DFT-PBEsol gives B2 TiCu in Pm-3m a cell volume per atom of 14.1 Å³/atom. In experiments on TiCu (P4/mmm), the volume is 14.08 Å³/atom (diffraction).
EAM (force field) gives FePt3Ni2 intermetallic in #10 ((001) biaxial strain, ε∥ = +1.6%, ε⊥ = 0) an E_strained − E_unstrained of 9.203 meV atom⁻¹ and a mean biaxial stress (tension positive) of 7.049 GPa.
DFT-PBE gives cubic perovskite SrFeO3 in Pm-3m (spins alternating (110) planes) a cell volume per atom of 11.5 Å³/atom.
DFT-PBE gives Cs2SnI6 in Fm-3m (-2% uniaxial strain along [111]) a unit cell dimension a of 12.01 Å, a calculated density of 4.396 g/cm³, a mean nearest-neighbour (NN) spacing of 3.196 Å, a shortest center-to-vertex distance in the Sn coordination polyhedron of 2.909 Å, a longest Sn–neighbour distance in the first coordination sphere of 2.909 Å and a mean transverse normal strain of 0.525 %. Experiment gives unstrained Cs2SnI6 (Fm-3m) a = 11.653 Å (powder, diffraction).
r2SCAN+D3(BJ) gives AlB3Sb4 in #12 an avg. 1NN shell distance (Sb site) of 2.288 Å.
PBE0 gives ordered Cd0.5Zn0.5Te in #156 a theoretical lowest direct bandgap of 2.122 eV.
rev-vdW-DF2 gives SnGe3Se2S2 in Pm (-1.5% biaxial strain in the (001) plane) a hole effective mass (harmonic mean over directions) of 0.368 m0, an E_strained − E_unstrained of 3.562 meV atom⁻¹ and a mean biaxial stress (tension positive) of -1.541 GPa.
DFT-PBEsol gives Na2Ge2Se5 in #63 (uniaxial strain ε = -0.8% along [010]) an E_strained − E_unstrained of 0.132 meV atom⁻¹ and an axial stress under uniaxial loading (tensile positive) of -0.110 GPa.
PET-OMat-S (machine-learned potential) predicts that ordered Sc0.625Al0.375N in #12 has a bulk modulus K of 208 GPa.
revTPSS predicts that Mn3Sn intermetallic in #194 (spin-unpolarized) has a cell volume per atom of 12.8 Å³/atom.
HSE06@PBE gives ordered MoSe0.5Te1.5 in #156 a theoretical lowest direct bandgap of 1.300 eV.
GLLB-SC gives potassium silver aluminum chloride (K2AgAlCl6) in #225 a theoretical band gap of 4.44 eV.
DFT-PBEsol predicts that hafnium tantalum vanadium silicide (HfTaV2Si4) in #47 has a unit cell dimension a of 3.458 Å, a length of lattice vector b of 4.453 Å, a lattice constant c of 7.529 Å, a calculated density of 8.215 g/cm³ and a mean nearest-neighbour (NN) spacing of 2.530 Å.
SCAN predicts that a sheet of gallium selenide (GaSe) has a valence band maximum below the vacuum level of 6.02 eV.
DFT-PBEsol gives tin selenide (SnSe) in #216 a formation energy of -0.12 eV per atom. Experimentally, SnSe (Pnma) has a formation enthalpy of -89.96 kJ/mol.
r2SCAN+D3(BJ) gives InB7N8 in #8 a cell volume per atom of 11.1 Å³/atom.
PBE+D3(BJ) predicts that HfGe2TiO8 in #25 (remark: doubtful) has a hole effective mass (harmonic mean over directions) of 3.836 m0.
DFT-PBEsol predicts that dicalcium stannide (Ca2Sn) in #194 has a calculated density of 3.790 g/cm³, a mean nearest-neighbour (NN) spacing of 3.232 Å, a unit cell dimension a of 5.339 Å, a lattice constant c of 7.061 Å and a ⟨dNN⟩ (Sn site, 3-fold coordination) of 3.082 Å. In experiments on Ca2Sn (Pnma), the density is 3.47 g/cm³ (single crystal, 273 K).
DFT-r2SCAN gives Cs2AuPBr6 in #123 a cell volume per atom of 31.9 Å³/atom.
optB86b-vdW gives hafnium zirconium nitride (HfZr2N3) in #139 a N(E) within ~0.2 eV of EF of 0.312 states/eV per atom.
PET-OMat-S (machine-learned potential) gives cobalt nickel boride (CoNi2B3) in #63 (remark: without LO-TO splitting) a maximum zone-center phonon frequency (no LO-TO splitting) of 755 cm⁻¹.
DFT-PBEsol gives nickel indium tin oxide (NiIn2SnO6) in #187 (biaxially strained by +1.2% in the (0001) plane) a cell volume per atom of 12.5 Å³/atom.
DFT-PBEsol gives tantalum titanium silicide (TaTi3Si4) in #47 (uniaxial strain ε = -2% along [001]) a N(E) within ~0.2 eV of EF of 0.611 states/eV per atom, an E_strained − E_unstrained of 2.891 meV atom⁻¹ and an axial stress under uniaxial loading (tensile positive) of -3.055 GPa.
r2SCAN+rVV10 gives corundum vanadium sesquioxide in #167 (uniaxial strain ε = -2.4% along [0001]) a net magnetization of 0.80 μB/atom.
DFT-PBE gives Sc3TiN4 in Pm-3m a bulk modulus K of 217 GPa.
LAK predicts that TiWN in Cm (-1.5% biaxial strain in the (001) plane) has a N(E) within ~0.2 eV of EF of 0.313 states/eV per atom.
DFT (LDA) gives manganese metagermanate (MnGeO3) in #161 (biaxially strained by -1.2% in the (0001) plane) a net magnetization of 0.00 μB/atom.
DFT-PBE predicts that zirconium nickel boride (Zr2Ni21B6) in #225 has a highest spin magnetic moment among all atomic sites of 0.000 μ_B.
DFT-HSE06 gives hafnium silicate (HfSiO4) in #65 a theoretical lowest direct bandgap of 3.600 eV.
CHGNet 0.3.0 (machine-learned potential) predicts that ordered Hf0.25Zr0.75S2 in #1 has a cell volume per atom of 20.6 Å³/atom.
PW91 gives Fe2Co5Pt3 intermetallic in #156 (remark: doubtful: it includes the strain energy of another functional's geometry) a formation energy of 0.10 eV per atom.
DFT-PBEsol predicts that scandium aluminum gallium oxide (Sc2AlGaO6) in #8 (pressurized to 4 GPa) has a cell volume per atom of 10.6 Å³/atom.